Calculated properties

GaAlN₂ (P3m1), biaxially strained by -1% in the (0001) plane / DFT (PBEsol) / V/N: 10.8 Å3/atom
rock-salt MgTe / PBE+D4 / V/N: 26.2 Å3/atom [measured: MgTe (P63mc): volume = 33.00 Å³/atom (diffraction)]
Nb₂Re₂S₃Se₅ (P3m1) / PBE+D3(BJ) / V/N: 19.3 Å3/atom
NaCuH2O2 (Pccm) / DFT (PBE) / V/N: 9.8 Å3/atom
Sn2ZrTiO6 (R3m) / MACE-MPA-0 (machine-learned potential) / V/N: 14.4 Å3/atom
Ba₂Si (Fm3̄m), biaxially strained by -0.75% in the (001) plane / DFT (PBEsol) / V/N: 39.6 Å3/atom
Hf₃ZrO₈ (P1), biaxially strained by +1% in the (001) plane / MACE-MPA-0 (machine-learned potential) / V/N: 11.6 Å3/atom
V₂CoNiSi₈ (R3m) / DFT (PBE) / V/N: 14.1 Å3/atom